Simulation summary

hybrid DFT (HSE06) run on hexagonal Sc2Si [P63/mmc, No. 194] (remark: without LO-TO splitting) finished: highest phonon wavenumber at q = 0 (without LO–TO splitting) = 333 cm-1
DFT (PBEsol) run on tetragonal La2Y2Sn2O [I4/mmm, No. 139] (remark: without LO-TO splitting) finished: highest phonon wavenumber at q = 0 (without LO–TO splitting) = 375 cm-1
DFT-LDA run on B11 TiAu [P4/nmm], +2.4% uniaxial strain along [001] (remark: without LO-TO splitting) finished: highest phonon wavenumber at q = 0 (without LO–TO splitting) = 290 cm-1
DFT (PBEsol) run on SrInS2Cl [C2/m] (remark: without LO-TO splitting) finished: highest phonon wavenumber at q = 0 (without LO–TO splitting) = 303 cm-1
PET-MAD-S 1.6 (machine-learned potential) run on ZnAl2GeN4 [I-42m] (remark: without LO-TO splitting) finished: highest phonon wavenumber at q = 0 (without LO–TO splitting) = 742 cm-1
PET-MAD-S 1.6 (machine-learned potential) run on tetragonal Mg4Al [I4/m, No. 87] (remark: without LO-TO splitting) finished: highest phonon wavenumber at q = 0 (without LO–TO splitting) = 265 cm-1
BEEF-vdW run on tetragonal Sc2RuCo [P4/mmm, No. 123] (remark: without LO-TO splitting) finished: highest phonon wavenumber at q = 0 (without LO–TO splitting) = 311 cm-1
DFT (PBEsol) run on Ba4BiAsO8 [Cmmm], +1.5% uniaxial strain along [100], other dimensions held (remark: without LO-TO splitting) finished: highest phonon wavenumber at q = 0 (without LO–TO splitting) = 630 cm-1
MACE-MPA-0 (machine-learned potential) run on rhombohedral RbCeS2 [R-3m, No. 166], uniaxial [1-100] strain of +2.4%, laterally clamped (remark: without LO-TO splitting) finished: highest phonon wavenumber at q = 0 (without LO–TO splitting) = 225 cm-1
PET-OMAD-S (machine-learned potential) run on Heusler VNi2Ga (remark: without LO-TO splitting) finished: highest phonon wavenumber at q = 0 (without LO–TO splitting) = 226 cm-1
GFN1-xTB (tight binding) run on rhombohedral MgBi2Te4 [R-3m, No. 166], under +3.6% shear between [0001] and [1-100] (remark: without LO-TO splitting) finished: highest phonon wavenumber at q = 0 (without LO–TO splitting) = 276 cm-1
DFT (PBEsol) run on A-lanthanum oxide (remark: without LO-TO splitting) finished: highest phonon wavenumber at q = 0 (without LO–TO splitting) = 438 cm-1 [observed: highest zone-centre phonon = 408 cm⁻¹ (single crystal, Raman spectroscopy)]
PET-MAD-S 1.6 (machine-learned potential) run on rhombohedral Nb2AlC [R-3m, No. 166], (0001)-plane biaxial strain: +3% (remark: without LO-TO splitting) finished: highest phonon wavenumber at q = 0 (without LO–TO splitting) = 606 cm-1
DFT (PBEsol) run on trigonal BaIrPdO6 [P312, No. 149], (0001)-plane biaxial strain: -1.6% (remark: without LO-TO splitting) finished: highest phonon wavenumber at q = 0 (without LO–TO splitting) = 679 cm-1
DFT (PBEsol) run on Mg3PdAl3Ge2 [P-62m] (remark: without LO-TO splitting) finished: highest phonon wavenumber at q = 0 (without LO–TO splitting) = 325 cm-1
DFT (PBEsol) run on Hf3ZrO8 [P2/m] (remark: without LO-TO splitting) finished: highest phonon wavenumber at q = 0 (without LO–TO splitting) = 792 cm-1
DFT (r2SCAN) run on Sc2InAlN4 [C2/m], -1.6% uniaxial strain along [100] (remark: without LO-TO splitting) finished: highest phonon wavenumber at q = 0 (without LO–TO splitting) = 674 cm-1
BEEF-vdW run on CsCl-type PdLi [Pm-3m, No. 221] (remark: without LO-TO splitting) finished: highest phonon wavenumber at q = 0 (without LO–TO splitting) = 314 cm-1
DFT (PBEsol) run on trigonal TaV3Ge2C2 [P3m1, No. 156] (remark: without LO-TO splitting) finished: highest phonon wavenumber at q = 0 (without LO–TO splitting) = 695 cm-1
DFT (r2SCAN) run on trigonal Zn6SSe5 [P3m1, No. 156] (remark: without LO-TO splitting) finished: highest phonon wavenumber at q = 0 (without LO–TO splitting) = 320 cm-1
PET-OMat-S (machine-learned potential) run on Ba4CaTe5 [I4/mmm], +2.4% biaxial strain in the (110) plane (remark: without LO-TO splitting) finished: highest phonon wavenumber at q = 0 (without LO–TO splitting) = 143 cm-1
DFT (PBEsol) run on rhombohedral Zr2Pt2GeSn [R3m, No. 160] (remark: without LO-TO splitting) finished: highest phonon wavenumber at q = 0 (without LO–TO splitting) = 232 cm-1
PET-OMat-S (machine-learned potential) run on monoclinic KRbLaSbSe4 [P2/m, No. 10] (remark: without LO-TO splitting) finished: highest phonon wavenumber at q = 0 (without LO–TO splitting) = 169 cm-1
r²SCAN+D3(BJ)-ATM run on hexagonal silver aluminum sulfide [P63/mmc, No. 194] (remark: without LO-TO splitting) finished: highest phonon wavenumber at q = 0 (without LO–TO splitting) = 500 cm-1
rVV10 run on hexagonal LaHAt2 [P63/mmc, No. 194] (remark: without LO-TO splitting) finished: highest phonon wavenumber at q = 0 (without LO–TO splitting) = 815 cm-1
DFT (PBEsol) run on rhombohedral CdB2PbO6 [R-3, No. 148] (remark: without LO-TO splitting) finished: highest phonon wavenumber at q = 0 (without LO–TO splitting) = 1209 cm-1
DFT (PBEsol) run on tetragonal CsRbCaF4 [I4mm, No. 107] (remark: without LO-TO splitting) finished: highest phonon wavenumber at q = 0 (without LO–TO splitting) = 400 cm-1
PBEsol+D3(BJ) run on alpha-oxygen [C2/m, No. 12], at a pressure of 4.5 GPa (remark: without LO-TO splitting) finished: highest phonon wavenumber at q = 0 (without LO–TO splitting) = 1612 cm-1
SevenNet-0 (machine-learned potential) run on cubic CeAg2Ga [Fm-3m, No. 225] (remark: without LO-TO splitting) finished: highest phonon wavenumber at q = 0 (without LO–TO splitting) = 104 cm-1
DFT (PBEsol) run on tetragonal AuPd2In [P4/mmm, No. 123] (remark: without LO-TO splitting) finished: highest phonon wavenumber at q = 0 (without LO–TO splitting) = 187 cm-1
PET-OMat-S (machine-learned potential) run on monoclinic SnSi7 [Cm, No. 8], (001)-plane biaxial strain: -1.6% (remark: without LO-TO splitting) finished: highest phonon wavenumber at q = 0 (without LO–TO splitting) = 507 cm-1
DFT (PBEsol) run on trigonal Na2LiRhH6 [P-3m1, No. 164], (0001)-plane biaxial strain: +1.6%, cell clamped out of plane (remark: without LO-TO splitting) finished: highest phonon wavenumber at q = 0 (without LO–TO splitting) = 1891 cm-1